2H-tungsten diselenide (P6_3/mmc, hexagonal) (+4.5% shear, axes [1-100] and [11-20]) was studied in r²SCAN+D3(BJ) (remark: without LO-TO splitting), where its maximum zone-center phonon frequency (no LO-TO splitting) equals 311 cm^-1. In experiments on unstrained WSe2 (P63/mmc), the highest zone-centre phonon is 310 cm⁻¹ (resonant Raman scattering).